First-principles data

Compound; Space group; Case; Functional; Remark; Result; measured
AgFrF5; C2/m; -; r2SCAN; -; "a 11.22 angstrom; length of lattice vector b 4.212 angstrom; c-axis lattice parameter 7.032 angstrom"; -
PbSnO3; R-3c; Al substituting for Sn, 1 in 6; HLE16; -; "computed largest energy gap near the Fermi level 2.134 eV; computed energy of the lowest unoccupied state relative to the highest occupied state 0.000 eV"; undoped PbSnO3 (Fd-3m): band gap 2.8 eV (powder, UV-vis diffuse reflectance)
Ga8Sr3; P-1; neutral missing gallium atom (site 2 of 4), periodic cell with 44 atoms; r2SCAN; -; "average outward breathing displacement of the defect's nearest neighbours 0.060 angstrom; largest atomic shift in the host crystal 0.103 angstrom"; -
Zr5S2; P-1; -; HSE06; -; density of states within about 0.4 eV of the Fermi energy 0.511 states/eV per atom; -
Ni3PtZr2Si4; P-4m2; neutral zirconium-on-nickel antisite (5-fold site), periodic cell with 40 atoms; r2SCAN; -; density of states within about 0.4 eV of the Fermi energy 0.495 states/eV per atom; -
Sn4Si3Ge5; P3m1; neutral silicon-on-tin antisite (site 4 of 4), periodic cell with 36 atoms; r2SCAN; -; "average outward breathing displacement of the defect's nearest neighbours -0.180 angstrom; largest atomic shift in the host crystal 0.181 angstrom"; -
Cu2NiCo3; P-6m2; (11-20) surface plane, d_slab = 6.2 Å; HISS; doubtful: the run may have ended in a false, metastable or unconverged electronic or spin state; max. atomic spin moment ms 2.236 Bohr magnetons; -
Nb5Ir4Pd; P4/mmm; (110) surface, 6.0 Å film; HSE06; -; computed VBM–CBM gap 0.00 eV; -
PtZrHfSe6; Cm; chromium dopant on a platinum site, 16.7% Cr substitution; HSE06; doubtful: the k-mesh, or the interpolation on it, may be too coarse; total magnetic moment per cell 2 Bohr magnetons; -
VHfS2Se2; -; neutral missing hafnium atom in a sheet, periodic cell with 36 atoms; PBEsol; -; "vertical distance between the top and bottom atoms 3.264 angstrom; average outward breathing displacement of the defect's nearest neighbours -0.064 angstrom; largest atomic shift in the host crystal 0.357 angstrom"; -
PtV3Hf2; R-3m; palladium dopant on a platinum site, sublattice concentration 1/4; HSEsol; -; density of states within about 0.4 eV of the Fermi energy 0.584 states/eV per atom; -
GaCuLaCa; F-43m; (110) surface plane, d_slab = 12.8 Å; r²SCAN+SOC; -; computed VBM–CBM gap 0.00 eV; -
monoclinic wolframite NbScO4; -; silicon dopant on an oxygen site (next to 2 Nb and 1 Sc), 12.5% Si substitution; PBEsol+DMFT; -; "maximum dynamically screened moment of a d shell in the paramagnetic state 0.000 Bohr magnetons; largest instantaneous d-electron local moment 1.462 Bohr magnetons"; -
Zr5P2S4; R-3m; -; LDA; -; density of states within about 0.4 eV of the Fermi energy 0.359 states/eV per atom; -
Ta3Al; -; (010) film, about 10 Å thick (on the ordered crystal's own axes), with Ga for the outermost Al; r2SCAN; -; density of states within about 0.2 eV of the Fermi energy 0.722 states/eV per atom; -
Pt8Y2P; Cm; neutral interstitial nitrogen atom, 33-atom supercell, elemental reference states; r²SCAN+SOC; doubtful: it includes the strain energy of another functional's geometry; ΔEf 1.41 eV; -
Cu2ZnSnS4; I-4; Mn substituting for Zn, 1 in 4; PBEsol; -; "computed energy of the lowest unoccupied state relative to the highest occupied state 0.000 eV; computed largest energy gap near the Fermi level 0.252 eV"; -
GaS2; P-1; nanosheet, 1-layer; rVV10; -; electron effective mass m* 0.39 m_0; -
RhSi2; C2/m; palladium dopant on a rhodium site (site 2 of 2), sublattice concentration 1/12; HSE06; -; substitutional energy 0.90 eV; -
In2V3HfC2; P3m1; -; r2SCAN; -; heat of formation -0.51 eV per atom; -
Al3NiY; Pnma; (001) surface plane, d_slab = 15.8 Å; r2SCAN; -; "average nearest-neighbor distance 2.509 angstrom; height difference between the highest and lowest nuclei in the film 15.20 angstrom; minimum nearest-neighbour distance 2.297 angstrom"; -
VRuCoSi3; R3m; neutral Ru vacancy, 24-atom cell; HSE06; -; density of states within about 0.4 eV of the Fermi energy 0.269 states/eV per atom; -
w-BN; P63mc; As substituting for N, 1 in 36; r2SCAN; -; substitutional energy 9.90 eV; -
Al7AuSr2; P4mm; neutral missing aluminum atom (site 4 of 5), 40-atom supercell, elemental reference states; HSE06; doubtful: it includes the strain energy of another functional's geometry; ΔEf 1.70 eV; -
Sn6Ge5Si; P3m1; -; HSE06; -; density of states within about 0.4 eV of the Fermi energy 0.101 states/eV per atom; -
Zr2N2Se; P6_3/mmc; (10-11) surface plane, d_slab = 6.1 Å; PBEsol; -; valence band maximum below the vacuum level 5.79 eV; -
AlMn2Si; I4/mmm; (100) surface plane, d_slab = 3.7 Å; r2SCAN; -; "average nearest-neighbor distance 2.532 angstrom; height difference between the highest and lowest nuclei in the film 2.498 angstrom; minimum nearest-neighbour distance 2.484 angstrom"; -
Pd8Zn2As; Immm; -; HSE12; -; density of states within about 0.4 eV of the Fermi energy 0.229 states/eV per atom; -
Al3GaN4; Cc; boron dopant on a gallium site, sublattice concentration 1/4; DD-RSH-CAM; -; "computed largest energy gap near the Fermi level 5.393 eV; computed energy of the lowest unoccupied state relative to the highest occupied state 5.393 eV"; Al0.75Ga0.25N (alloy, wurtzite, P63mc): band gap 5.25 eV (film, 300 K, deep-UV photoluminescence)
In3Al2P3Sb2; Cm; (010) surface, 4.2 Å film; HSE06; -; surface formation energy 0.47 J m-2; -
Au2Cu; I4/mmm; Ni substituting for Au, 1 in 18; r2SCAN; -; substitutional energy 0.43 eV; -
ZnCo3; P4/mmm; (110) surface plane, d_slab = 8.9 Å; PBEsol; -; workfunction 4.76 eV; -